First-principles data

HSE06 predicts that CrB-type GaSc has a lowest q = 0 optical phonon frequency ν$_{opt}$ (minus sign if imaginary) of 101.9 cm⁻¹. HSE12 predicts that InGa4P2Sb3 (R3m) (remark: doubtful) has a computed minimum vertical band gap of 0.273 eV. WC gives SrZn3Ga (I4mm) an average DOS within approximately ±0.2 eV of the Fermi level of 0.425 states/eV per atom. AM05+U predicts that rhombohedral perovskite CuLaO$_{3}$ ((10$\bar{1}$0) in-plane biaxial strain of -0.5%) has an average DOS within approximately ±0.2 eV of the Fermi level of 0.302 states/eV per atom. HSE06 predicts that Ga$_{2}$ZnPt$_{3}$ (#123) has an average volume per atom of 14.7 Å3/atom. PET-OMat-S (machine-learned potential) gives ordered ZnS$_{0.6}$Se$_{0.2}$Te$_{0.2}$ (#160) ((10$\bar{1}$0) in-plane biaxial strain of +3%) an average volume per atom of 23.5 Å3/atom. PBEsol+D3(BJ) gives Mg6SnO8 (Fm-3m) (remark: without LO-TO splitting) an ω$_{max}$(Γ) of 623 cm⁻¹. Measurements on SrSnO3 (Pnma) find a volume of 13.07 Å³/atom (diffraction). PET-OMat-S (machine-learned potential) predicts that SrSnO3 (R-3c) has an average volume per atom of 13.8 Å3/atom. PET-MAD-S 1.6+D3(BJ) (machine-learned potential) predicts that ordered In$_{0.4}$Ga$_{0.2}$Al$_{0.4}$As (#44) (remark: without LO-TO splitting) has an ω$_{max}$(Γ) of 383 cm⁻¹. r2SCAN predicts that CoFeMoSi (#216) has a crystallographic density D$_{x}$ of 8.265 g/cm3, a mean distance to the closest neighbouring atom of 2.498 Å, a length of lattice vector a of 5.768 Å and a Mo-site bond length averaged over the 8 nearest neighbours of 2.498 Å. HSE06 gives Be2CuAlTe4 (I-42m) a computed electronic band gap of 2.34 eV. PBEsol gives ZrBi$_{2}$SrO$_{6}$ (#146) (at 8 GPa) an average volume per atom of 14.3 Å3/atom. HSE06 predicts that MgCu4Sn-type Ni$_{4}$YMg has an average volume per atom of 14.0 Å3/atom. CHGNet 0.3.0 (machine-learned potential) predicts that Cd$_{2}$SrO$_{3}$ (#65) has an average volume per atom of 16.8 Å3/atom. rVV10 predicts that GST-124 (#160) has a lowest q = 0 optical phonon frequency ν$_{opt}$ (minus sign if imaginary) of 31.89 cm⁻¹. PET-OMAD-S (machine-learned potential) predicts that ordered InP$_{0.5}$Sb$_{0.5}$ (#31) has an average volume per atom of 29.6 Å3/atom.